Computed values

Experiment gives AlSb (F-43m) a volume of 28.86 Å³/atom (diffraction). With DFT (r2SCAN), we obtain for AlSb (space group No. 63) an atomic volume of 25.0 Å3/atom.
Calculations on an atomically thin sheet of MoS6TiW with GFN1-xTB (tight binding) (remark: doubtful: the gap is so narrow that the bands may be crossed or inverted) yield a calculated E_gap of 0.10 eV.
Experiment gives unstrained O2Ti (rutile, P42/mnm) a band gap of 3.0 eV (direct). Calculations on rutile (O2Ti) (+1.5% (001) biaxial strain, out-of-plane dimension fixed) with HSEsol yield a calculated E_gap of 3.34 eV.
Calculations on AgCu2Ni (space group No. 160) with MACE-MPA-0 (machine-learned potential) (remark: without LO-TO splitting) yield a top zone-centre optical mode of 240 1/cm.
Calculations on HfSi4Ta3 (space group No. 51) with DFT-PBE yield a near-Fermi-level density of states (DOS, window half-width ≈ 0.4 eV) of 0.396 states/eV per atom.
With HSE06@PBE, we obtain for CaO12PbSb4 (space group No. 162) a calculated E_gap of 3.73 eV.
Calculations on In3Ni2Pd (space group No. 65) (ε_biax = +1% in the (001) plane) with WC yield a near-Fermi-level density of states (DOS, window half-width ≈ 0.2 eV) of 0.521 states/eV per atom, a total energy per atom referenced to zero strain of 2.970 meV/atom and an average in-plane stress (tensile positive) of 2.361 GPa.
Measurements on MoSSe (P3m1) find an optical gap of 1.78 eV (film, 1 layer, 0 K, photoluminescence of the neutral exciton). Calculations on MoSSe (space group No. 186) with DFT (r2SCAN) yield a calculated E_gap of 0.79 eV.
With DFT-PBEsol, we obtain for O6ReW (space group No. 51) (uniaxial strain ∥ [100]: +3%, transverse dimensions constant) a near-Fermi-level density of states (DOS, window half-width ≈ 0.4 eV) of 0.141 states/eV per atom and a uniaxial stress (+ tensile, − compressive) of 11.85 GPa.
Calculations on CN2Ta2W (space group No. 6) (uniaxially strained by +3.6% along [001]) with DFT (r2SCAN) yield an atomic volume of 11.6 Å3/atom.
With PET-OMat-S (machine-learned potential), we obtain for Hg2SSe (space group R-3m) an atomic volume of 23.1 Å3/atom.
Calculations on N2NbRu (space group No. 174) (under 4.5 GPa) with DFT-PBEsol yield a near-Fermi-level density of states (DOS, window half-width ≈ 0.4 eV) of 0.617 states/eV per atom.
With DFT-PBE, we obtain for CdI2-type PdTe2 (+2% (0001) biaxial strain, out-of-plane dimension fixed) a near-Fermi-level density of states (DOS, window half-width ≈ 0.2 eV) of 0.498 states/eV per atom, a total energy per atom referenced to zero strain of 8.179 meV/atom and an average in-plane stress (tensile positive) of 2.709 GPa.
Calculations on an atomically thin sheet of BrCl3N4Sn4 (fixed Ti4N4Cl3Br cell) with DFT-PBEsol (remark: doubtful) yield an E_vac − E_CBM of 4.31 eV.
Experiment gives Na2O (Fm-3m) a volume of 14.25 Å³/atom (diffraction). With DFT-PBEsol, we obtain for Na2O (space group No. 224) an atomic volume of 20.9 Å3/atom.
Calculations on SiSn (space group No. 221) with PW91 yield an atomic volume of 22.4 Å3/atom.